Computed values

MS2 run on Ga2PdLi (Fm-3m, #225), at a pressure of 10 GPa finished: V/N = 13.0 Å3/atom; vs expt.: Ga2PdLi (Fm-3m) at ambient pressure: volume = 13.87 Å³/atom (diffraction)
WC run on HgTe (P3221, #154), at a pressure of 0.5 GPa finished: V/N = 28.8 Å3/atom; vs expt.: HgTe (F-43m) at ambient pressure: volume = 33.70 Å³/atom (diffraction)